compound	space group	case	method	remark	highest phonon wavenumber at q = 0 (without LO–TO splitting) [cm⁻¹]	experimental value
MgYRh₄	No. 216	-	PET-OMAD-S (machine-learned potential)	without LO-TO splitting	296	-
Ga4AlP2As3	R3m	-	r²SCAN	without LO-TO splitting	418	-
V₄RhAu₃	No. 139	-	HSE12	doubtful: a missing or small moment may come from starting with too little spin, or none; without LO-TO splitting	264	-
ordered Lu₂Se₂.₅S₀.₅	No. 2	-	PET-MAD-S 1.6 (machine-learned potential)	without LO-TO splitting	267	-
CsSrInCl6	P312	-	r²SCAN	without LO-TO splitting	262	-
NiNb2O6	C2/m	-	GGA-PBEsol	without LO-TO splitting	820	NiNb2O6 (columbite, orthorhombic, Pbcn): highest zone-centre phonon 882 cm⁻¹ (powder, 300 K, micro-Raman)
B₃AlP₃As	No. 38	-	SevenNet-0 (machine-learned potential)	without LO-TO splitting	639	-
In₂Al₅As₆Sb	No. 160	-2.25% biaxial strain parallel to (0001), zero out-of-plane strain	r²SCAN	without LO-TO splitting	387	-